DFT results

Crystal  Symmetry  System  Functional  Remark  Result  experimental value
SiSe2  Ibam, No. 72  uniaxial [001] strain of -1.2%  HSE03  -  calculated band gap 2.14 eV  unstrained SiSe2 (phase not stated): band gap 2.4 eV
Ga2SeS  -  2D form, in-plane εxx = εyy = +2%  PBE+D3(BJ)  doubtful  electron affinity 4.21 eV  -
HfZrTa2O8  Pm  -  SevenNet-0 (machine-learned potential)  -  shear modulus (Hill average) 53.55 GPa; Young's modulus (Hill average) 139.5 GPa; Poisson's ratio (Hill average) 0.302; longitudinal speed of sound in a polycrystal 4.565 km/s; transverse speed of sound in a polycrystal 2.431 km/s; elastic Debye temperature 357.2 K  -
Mn4H5  P-42m, No. 111  using the Ti4H5 cell parameters  LDA  -  density of states within about 0.2 eV of the Fermi level 0.406 states/eV per atom; spin polarisation near the Fermi level -38.67 %; largest spin moment on one atom 3.125 μB  -
cubic KNbO3  -  -  PBEsol  -  volume 12.7 Å³/atom  KNbO3 (P4mm): volume 12.98 Å³/atom (diffraction)
SnGe  P63mc, No. 186  -  GFN1-xTB (tight binding)  -  bulk modulus 65 GPa  -
TlSbZr2O6  Amm2  -  PBEsol  -  formation energy -2.50 eV/atom  -
Co3PdNi2  P3m1, No. 156  -  EAM (force field)  without LO-TO splitting  highest zone-center phonon 306 cm-1  -
CsCl-type FeCo  -  -  PBE+rVV10L  -  density of states within about 0.2 eV of the Fermi level 0.720 states/eV per atom; mean Fermi velocity 3.853 10⁵ m/s; spin polarisation near the Fermi level -56.43 %; largest spin moment on one atom 2.778 μB  ordered moment 2.9 μB (for Fe)
ZrSSe  P3m1  -  r2SCAN  -  calculated band gap 0.72 eV  ZrSSe (alloy, P-3m1): band gap 1.32 eV (optical absorption)
MnAuP  P-62m, No. 189  -  WC  -  density of states within about 0.2 eV of the Fermi level 0.813 states/eV per atom; spin polarisation near the Fermi level -29.70 %; largest spin moment on one atom 3.752 μB  -
open-framework Si (Si24)  -  ε_biax = -2.25% in the (001) plane  SCC-DFTB (tight binding)  -  volume 21.3 Å³/atom  unstrained Si (Fd-3m): volume 20.02 Å³/atom (diffraction)
WZr3Te8  P-6m2, No. 187  -  r2SCAN  -  density of states within about 0.4 eV of the Fermi level 0.297 states/eV per atom  -
Ba3ZrTi2O9  Pmm2, No. 25  at p = 6 GPa  r2SCAN  doubtful  hole mass (harmonic mean over directions) 1.300 m_e  -
InGa3Al2Sb6  Cm, No. 8  -  MACE-MPA-0 (machine-learned potential)  -  lowest optical phonon at the zone centre (negative if imaginary) 38.15 cm⁻¹  -
InGaAl2P4  R3m  -0.75% biaxial strain in the (10-10) plane  PBEsol  -  lattice constant c 38.35 Å; density 3.525 g/cm³; mean distance to the nearest neighbour 2.370 Å; shortest distance from Al to its first shell of neighbours 2.339 Å; longest distance from Al to its first shell of neighbours 2.391 Å; strain normal to the (10-10) plane 0.532 %  -